rhombohedral Cl6 K2 Sb1 Tl1 in R3, neutral vacant Cl site (site 1 of 2), 30-site supercell
functional: HSE06 hybrid DFT
calculated maximum gap around the Fermi energy: 1.849 eV
calculated highest occupied to lowest unoccupied eigenvalue gap: 1.849 eV
total magnetic moment per cell: 1 μB
largest local magnetic moment (spin contribution): 0.402 μB

monoclinic In2 N7 Sc4 Y1 in C2/m, substitutional Lu on the Sc site (site 1 of 2), 8.33% Lu-doped
functional: r2SCAN+SOC
calculated maximum gap around the Fermi energy: 1.262 eV
calculated highest occupied to lowest unoccupied eigenvalue gap: 1.262 eV

ilmenite-type ZnSnO3 in R-3
functional: r2SCAN0
calculated maximum gap around the Fermi energy: 4.510 eV
calculated highest occupied to lowest unoccupied eigenvalue gap: 4.510 eV
experimental value: optical gap = 3.7 eV (at an unstated temperature, by optical absorption)

Sr4As2Te in I41/amd, Se substituting for As, 1 in 8
functional: MS0
calculated maximum gap around the Fermi energy: 1.547 eV
calculated highest occupied to lowest unoccupied eigenvalue gap: 0.000 eV

triclinic Au1 Br6 K1 in P-1, substitutional Cs on the K site, 1-in-4 replacement
functional: evGW@r2SCAN
calculated maximum gap around the Fermi energy: 3.942 eV
calculated highest occupied to lowest unoccupied eigenvalue gap: 3.942 eV

trigonal In1 Si1 Te3 in P-31m
functional: HSE06+D3(BJ)
calculated maximum gap around the Fermi energy: 0.772 eV
calculated highest occupied to lowest unoccupied eigenvalue gap: 0.772 eV

defect chalcopyrite CdAl2S4 in I-4
functional: SCAN
calculated maximum gap around the Fermi energy: 3.314 eV
calculated highest occupied to lowest unoccupied eigenvalue gap: 3.314 eV
experimental value: band gap = 3.94 eV (single crystal, 85 K, transmittance and reflectance)

thortveitite-type Sc2Si2O7
functional: DD-r2SCANH
calculated maximum gap around the Fermi energy: 8.142 eV
calculated highest occupied to lowest unoccupied eigenvalue gap: 8.142 eV

MgAl2O4 spinel, substitutional Ti on the Al site, 1-in-16 replacement
functional: HSE06 hybrid DFT
calculated maximum gap around the Fermi energy: 3.908 eV
calculated highest occupied to lowest unoccupied eigenvalue gap: 2.276 eV
total magnetic moment per cell: 1 μB
largest local magnetic moment (spin contribution): 0.887 μB

trigonal Cd1 Ga2 O6 Si1 in P-3m1, neutral Si antisite on the Ga site, 40-site supercell
functional: r2SCAN-L
calculated maximum gap around the Fermi energy: 0.691 eV
calculated highest occupied to lowest unoccupied eigenvalue gap: 0.000 eV

tetragonal Ba4 C2 Cu1 Na1 O10 in I-42m
functional: HSE06 hybrid DFT
calculated maximum gap around the Fermi energy: 2.856 eV
calculated highest occupied to lowest unoccupied eigenvalue gap: 2.856 eV

tetragonal Mg1 O2 Zn1 in I-42d, at a (001) biaxial strain of +0.75%
functional: GW (G₀W₀@r2SCAN)
calculated maximum gap around the Fermi energy: 4.073 eV
calculated highest occupied to lowest unoccupied eigenvalue gap: 4.073 eV
experimental value: Mg0.5Zn0.5O (alloy): band gap = 4.5 eV (film, metastable solid solution)

cubic F2 Hg3 S2 in I213, neutral vacant Hg site, 28-site supercell
functional: TM
remark: doubtful: the cell, or its vacuum, may be too small for this result
calculated maximum gap around the Fermi energy: 1.992 eV
calculated highest occupied to lowest unoccupied eigenvalue gap: 1.992 eV

rhombohedral Bi1 F6 Rh1 in R-3
functional: HISS
calculated maximum gap around the Fermi energy: 4.835 eV
calculated highest occupied to lowest unoccupied eigenvalue gap: 4.835 eV

BaCu2O2 in I41/amd
functional: r2SCAN+D4
calculated maximum gap around the Fermi energy: 1.584 eV
calculated highest occupied to lowest unoccupied eigenvalue gap: 1.584 eV

Hf1 S8 Ti2 Zr1, substitutional Sn on the Ti site in a sheet, 1-in-6 replacement
functional: optB88-vdW
calculated maximum gap around the Fermi energy: 0.469 eV
calculated highest occupied to lowest unoccupied eigenvalue gap: 0.469 eV

orthorhombic P in Amm2, neutral P vacancy (site 3 of 4), 24-site supercell
functional: HSE12
remark: doubtful
calculated maximum gap around the Fermi energy: 0.785 eV
experimental value: undoped P (A17, Cmce): band gap = 0.3 eV

triclinic Cl2 N3 S2 V1 in P-1, substitutional P on the N site (next to 1 S and 1 V), 8.33% P-doped
functional: DD-r2SCANH
calculated maximum gap around the Fermi energy: 1.616 eV
calculated highest occupied to lowest unoccupied eigenvalue gap: 1.616 eV

trigonal In2 Se1 Te1 in P-3m1, neutral Xe at an interstitial site, 32-site supercell
functional: GW (G₀W₀@r2SCAN)
calculated maximum gap around the Fermi energy: 0.650 eV
calculated highest occupied to lowest unoccupied eigenvalue gap: 0.650 eV

GaAl3P2As2 in Amm2
functional: DD-r2SCANH
calculated maximum gap around the Fermi energy: 2.031 eV
calculated highest occupied to lowest unoccupied eigenvalue gap: 2.031 eV

fergusonite LuNbO4, substitutional P on the O site (4-fold site), 12.5% P-doped
functional: HSE06 hybrid DFT
calculated maximum gap around the Fermi energy: 1.391 eV
calculated highest occupied to lowest unoccupied eigenvalue gap: 1.391 eV
total magnetic moment per cell: 1 μB
largest local magnetic moment (spin contribution): 0.459 μB

orthorhombic Al1 Mg1 O4 Sc1 in Imma, neutral F at an interstitial site, 28-site supercell
functional: DD-RSH-CAM
calculated maximum gap around the Fermi energy: 5.487 eV
calculated highest occupied to lowest unoccupied eigenvalue gap: 5.487 eV
total magnetic moment per cell: 1 μB
largest local magnetic moment (spin contribution): 0.526 μB

wolframite-type InVO4 in P2/c, Ru substituting for In, 1 in 8
functional: HSE06 hybrid DFT
remark: doubtful
calculated maximum gap around the Fermi energy: 1.931 eV

orthorhombic Al4 O7 V1 in Cmcm, substitutional Ti on the vanadium site, 1-in-4 replacement
functional: HSE06 hybrid DFT
calculated maximum gap around the Fermi energy: 1.298 eV
calculated highest occupied to lowest unoccupied eigenvalue gap: 1.298 eV
total magnetic moment per cell: 11 μB
largest local magnetic moment (spin contribution): 2.438 μB

monoclinic Al8 Ga4 P11 Se1 in Cm
functional: HSE06 hybrid DFT
calculated maximum gap around the Fermi energy: 1.934 eV
calculated highest occupied to lowest unoccupied eigenvalue gap: 0.000 eV

monoclinic Mg2 Se3 Te3 Zn4 in Cm, neutral vacant Se site (site 2 of 3), 36-site supercell
functional: DSH
calculated maximum gap around the Fermi energy: 2.514 eV
calculated highest occupied to lowest unoccupied eigenvalue gap: 2.514 eV

ceria (CeO2) in Fm-3m, Ge substituting for O, 6.25% Ge
functional: HSE06 hybrid DFT
calculated maximum gap around the Fermi energy: 2.126 eV
calculated highest occupied to lowest unoccupied eigenvalue gap: 1.061 eV
experimental value: undoped CeO2 (Fm-3m): band gap = 3.2 eV (bulk)

stannite Cu2CdSnS4 in I-42m, Ag substituting for Cu, 1 in 8
functional: evGW@r2SCAN
remark: doubtful
calculated maximum gap around the Fermi energy: 0.269 eV
experimental value: undoped Cu2CdSnS4 (stannite, I-42m): band gap = 1.29 eV (direct)

Rb2Li2ThO4 in C2/m
functional: DFT (PBEsol)
calculated maximum gap around the Fermi energy: 3.616 eV
calculated highest occupied to lowest unoccupied eigenvalue gap: 3.616 eV

tetragonal Cu2 Hg1 S4 Sn1 in I-42m, substitutional Co on the Hg site, 1-in-4 replacement
functional: HSE06 hybrid DFT
calculated maximum gap around the Fermi energy: 0.963 eV
calculated highest occupied to lowest unoccupied eigenvalue gap: 0.963 eV
total magnetic moment per cell: 3 μB
largest local magnetic moment (spin contribution): 2.594 μB
experimental value: undoped Cu2 Hg1 S4 Sn1 (I-42m): band gap = 0.83 eV (powder, UV/Vis/NIR diffuse reflectance)

tetragonal Ca1 O4 W1 in I41/a, substitutional Hf on the Ca site, 25% Hf-doped
functional: PBEsol+SOC
remark: doubtful: the moment doesn't fit the electron count, so bands are partly filled on this k-mesh
calculated maximum gap around the Fermi energy: 3.081 eV
calculated highest occupied to lowest unoccupied eigenvalue gap: 0.000 eV

monoclinic Al2 Ga3 N4 P1 in Cm, substitutional Mg on the Al site (site 1 of 2), 1-in-6 replacement
functional: RS-DDH
remark: doubtful
calculated maximum gap around the Fermi energy: 0.753 eV
total magnetic moment per cell: 0.000 μB
largest local magnetic moment (spin contribution): 0.000 μB